Simulation summary

Crystal & Space group & Method & Mean atomic volume [Å³/atom] & observed \\
\hline
V5O8(PO4)3 & P4/n & DFT-HSE06 & 13.1 & - \\
SrPd$_2$As$_2$ & I4/mmm & DFT-PBEsol & 19.4 & - \\
Cu$_3$AsTe$_4$ & I-42m & DFT-r2SCAN & 26.5 & - \\
C54 TiSi$_2$ & - & DFT-PBEsol & 13.8 & volume = 14.14 Å³/atom (diffraction) \\
Fe2CoPd2 & I4/mmm & DFT-r2SCAN & 13.2 & - \\
Ba$_8$Hf$_6$O$_{19}$(O$_2$) & P1 & DFT-r2SCAN & 15.3 & - \\
HfZr$_2$V$_2$MnGe$_3$ & Pmmn & DFT-r2SCAN & 17.0 & - \\
K$_2$AuHgC$_8$ & P-6m2 & DFT-r2SCAN & 17.4 & - \\
RbZr3CoP2S2 & R-3m & DFT-r2SCAN & 19.5 & - \\
NaLa2Zr3 & P-3m1 & DFT-r2SCAN & 28.7 & - \\
Hf$_4$AsN$_4$Te & P-3m1 & DFT-r2SCAN & 15.7 & - \\
NaY$_2$Al$_7$C$_7$ & P-6m2 & DFT-r2SCAN & 12.8 & - \\
Rh$_3$PdIn$_4$ & Im-3m & r2SCAN+rVV10 & 16.5 & - \\
ordered Cs$_{0.5}$Rb$_{0.5}$BaHfTaO$_6$ & Cmcm & DFT-r2SCAN & 14.8 & - \\
TeSe$_2$O$_6$ & P2$_1$/c & DFT-HSE06 & 16.9 & - \\
MnIrO4 & Cmmm & DFT-r2SCAN & 10.1 & - \\
Ca$_2$LaCd$_2$Ge$_2$O$_8$(AsO$_4$) & Ibca & DFT-r2SCAN & 13.2 & - \\
Zn$_{13}$Ga$_2$O$_{16}$ & I4/mmm & DFT-r2SCAN & 10.0 & - \\
KNbSiO$_5$ & P2$_1$/c & DFT-r2SCAN & 13.1 & - \\
TlAlF$_6$ & R-3 & r2SCAN+rVV10 & 12.2 & - \\
Sc4Pt3Sb4 & P-4m2 & DFT-r2SCAN & 22.5 & - \\
VMo$_2$O$_6$ & P4$_2$/mnm & DFT-r2SCAN & 10.6 & - \\
HfTe$_8$Cl$_6$ & P-1 & r2SCAN+rVV10 & 32.2 & - \\
ordered Mg$_{0.25}$Zn$_{0.75}$Te$_{0.25}$S$_{0.75}$ & R3m & r2SCANh & 22.6 & - \\